DFT results

Calculations on zinc metagermanate ilmenite (biaxially strained by +2.4% in the (0001) plane) with PBEsol yield an atomic volume of 10.2 Å³ per atom. With optPBE-vdW, we obtain for ordered Cd2PbSe1.5S0.5Te (space group C2, No. 5) an atomic volume of 34.9 Å³ per atom. With r2SCAN+D3(BJ), we obtain for 3R-molybdenum diselenide (-1.6% uniaxial strain parallel to [0001]) an atomic volume of 20.2 Å³ per atom. With PET-MAD-S 1.6+D3(BJ) (machine-learned potential), we obtain for Cs2GeF2Cl4 (space group I4/mmm, No. 139) an atomic volume of 27.3 Å³ per atom. With PBEsol, we obtain for SrAu2Al3 (space group P6/mmm, No. 191) an atomic volume of 19.6 Å³ per atom. Calculations on TiCu2Al (space group Fm-3m) (+1.5% uniaxial strain along [110]) with r²SCAN yield an atomic volume of 13.4 Å³ per atom. When unstrained TiCu2Al (Fm-3m) is measured, the volume is 13.66 Å³/atom (diffraction). With SevenNet-0 (machine-learned potential), we obtain for Nb6Mn4AgPd (space group I4/mmm, No. 139) an atomic volume of 15.6 Å³ per atom. Calculations on ordered Ga0.5Al0.5As0.75Sb0.25 (space group Cmm2, No. 35) (+2% uniaxial strain parallel to [010]) with r²SCAN yield an atomic volume of 24.6 Å³ per atom. Calculations on ordered Sn0.5Ge0.5 (space group P-3m1, No. 164) with PBEsol yield an atomic volume of 28.6 Å³ per atom. With r²SCAN, we obtain for Mg5CdTe3Se3 (space group Pmm2, No. 25) an atomic volume of 23.8 Å³ per atom. Calculations on ordered Ga0.75Al0.25P0.25As0.75 (space group Pmm2, No. 25) with PET-OMat-S (machine-learned potential) yield an atomic volume of 23.0 Å³ per atom. Calculations on Hf3Nb3Pd2 (space group Immm, No. 71) with SevenNet-l3i5 (machine-learned potential) yield an atomic volume of 18.8 Å³ per atom. With PBEsol, we obtain for Ti3Zn2In (space group P4/mmm) an atomic volume of 16.0 Å³ per atom. With HSE12, we obtain for Sc2NbSi2 (space group P4/mbm, No. 127) an atomic volume of 17.9 Å³ per atom. With SevenNet-l3i5 (machine-learned potential), we obtain for YZr2Al (space group P4/mmm, No. 123) an atomic volume of 23.0 Å³ per atom. Calculations on InAl3Se4 (space group P63mc) (at 4.5 GPa) with HSE06+D3(BJ) yield an atomic volume of 22.5 Å³ per atom. Calculations on CCl4 (carbon tetrachloride) (space group I-42m, No. 121) with SCAN+rVV10 yield an atomic volume of 24.3 Å³ per atom. Calculations on AgNbO3 (silver niobate) (space group P4mm, No. 99) with vdW-DF3-opt2 yield an atomic volume of 12.6 Å³ per atom. Experiment gives AgNbO3 (Pbcm) a volume of 12.15 Å³/atom (292 K, diffraction). Calculations on Pb7C3 (space group Imm2, No. 44) with HSE06 yield an atomic volume of 25.9 Å³ per atom. With WC, we obtain for ordered BeCdS1.5Se0.5 (space group P3m1, No. 156) an atomic volume of 19.8 Å³ per atom. With HSE06, we obtain for FeAl (iron monoaluminide) (space group Pm-3m, No. 221) (remark: doubtful: this method may have relaxed the cell to another structure than the given one) an atomic volume of 13.6 Å³ per atom. In experiments on it, the volume is 12.32 Å³/atom (diffraction). Calculations on Cu2ZnCl4 (space group P-42m, No. 111) with r2SCAN+D3(BJ) yield an atomic volume of 20.8 Å³ per atom. Calculations on SrPdZnAl2 (space group I4mm, No. 107) with r²SCAN yield an atomic volume of 20.4 Å³ per atom. With SCAN+rVV10, we obtain for La3Ga2 (space group I4/mmm, No. 139) an atomic volume of 27.6 Å³ per atom.